DFT results

## trigonal titanium(IV) oxide (P3$_{2}$21)
rigid-ion Morse (force field) results
bulk modulus: 89 GPa
observed: TiO2 (rutile, P42/mnm): bulk modulus 216 GPa

## trigonal C$_{4}$PtSnTa$_{4}$ (P3m1)
GGA-PBEsol results
cell volume per atom: 15.6 A^3/atom

## tetragonal potassium aluminium tetrafluoride (I-4m2)
HSE03 results
computed minimum direct band gap: 8.327 eV

## zinc-blende niobium(III) nitride
SevenNet-0 (machine-learned potential) results
ΔE$_{f}$: -0.70 eV atom⁻¹
observed: NbN (phase not stated): formation enthalpy -59 kcal/mol, or -1.28 eV/atom (298 K)

## Pb2SSe (P4/nmm)
GW (G₀W₀@PBE) results
computed VBM–CBM gap: 0.71 eV
observed: PbS0.5Se0.5 (alloy, Fm-3m): band gap 0.33 eV (300 K)

## rhombohedral PtSi$_{4}$Ti (R-3m)
LAK results
remark: doubtful: it includes the strain energy of another functional's geometry
ΔE$_{f}$: -0.25 eV atom⁻¹

## MoIr (Pm-3m)
PET-OMAD-S (machine-learned potential) results
energy difference ΔE with respect to the P-3m1 phase: 227.3 meV per atom

## rhombohedral BaMgSTe (R3m)
SevenNet-l3i5+D3(BJ) (machine-learned potential) results
lowest optical phonon frequency at Γ (imaginary shown as negative): 74.28 cm⁻¹

## tetragonal ordered Hf$_{0.25}$Zr$_{0.75}$S$_{2}$ (P-4m2)
WC results
effective mass of electrons: 0.18 m₀

## BaTiO3 (Amm2), +1.2% biaxial strain in the (100) plane
GGA-PBE results
longest Ti–neighbour distance in the first coordination sphere: 1.992 Å
out-of-plane strain ε$_{⊥}$ for the (100) orientation: -0.822 %

## t-hafnium(IV) oxide, -3% biaxial strain in the (001) plane
PET-OMAD-S (machine-learned potential) results
strain-induced change in total energy: 37.45 meV per atom
⟨σ$_{∥}$⟩ (tension positive): -19.34 GPa

## trigonal BGaNP (P3m1), at 5 GPa
WC results
cell volume per atom: 11.6 A^3/atom

## trigonal C$_{3}$HfTa$_{2}$ (P-3m1)
revPBE results
remark: doubtful: it includes the strain energy of another functional's geometry
ΔE$_{f}$: -0.78 eV atom⁻¹

## CdZnO2 (P3m1), +2.4% biaxial strain in the (0001) plane
GGA-PBE results
cell volume per atom: 15.0 A^3/atom

## trigonal ordered AlSe$_{0.5}$S$_{0.5}$ (P3m1), +4.5% biaxial strain in the (0001) plane, other dimensions held
r2SCAN+D3(BJ) results
average nearest-neighbor distance: 2.425 Å
shortest Al nearest-neighbour distance: 2.385 Å
longest Al–neighbour distance in the first coordination sphere: 2.577 Å

## Ni4N (Pm-3m)
SevenNet-l3i5 (machine-learned potential) results
cell volume per atom: 10.2 A^3/atom

## monoclinic O$_{6}$Si$_{2}$Zr (C2)
GGA-PBEsol results
cell volume per atom: 15.6 A^3/atom

## hexagonal MoS$_{2}$Se$_{2}$W (P-6m2)
PBE+D3(BJ) results
harmonic mean of the directional hole effective masses: 0.753 m₀
Voigt–Reuss–Hill shear modulus: 46.17 GPa
E$_{Hill}$: 110.6 GPa
elastic constant C$_{11}$: 218.4 GPa
elastic constant C$_{12}$: 45.53 GPa

## monoclinic Mg$_{4}$Sb$_{4}$SrYb (P2/m)
PBEsol+U results
effective mass of electrons: 0.26 m₀

## tetragonal O$_{6}$PbSn$_{2}$Sr (I-42m)
PBE+D3 results
cell volume per atom: 14.0 A^3/atom

## cubic As$_{17}$Eu$_{6}$Li$_{6}$ (I-43m)
PBE+U results
maximum atom-resolved spin moment: 6.710 μ_B

## orthorhombic ordered MoS$_{1.5}$Se$_{0.5}$ (Pmn2$_{1}$)
PBE+D3(BJ) results
unit-cell parameter a: 3.179 Å
cell length b: 12.29 Å
cell length c: 5.501 Å
mass density: 5.672 g cm⁻³
average nearest-neighbor distance: 2.419 Å
shortest Mo nearest-neighbour distance: 2.391 Å

## orthorhombic MnWZn (Ama2)
PET-OMat-S (machine-learned potential) results
bulk modulus: 188 GPa

## MnP-type tungsten monophosphide
GGA-PBEsol results
density of states N(E) averaged over approximately E$_{F}$ ± 0.2 eV: 0.418 states/eV per atom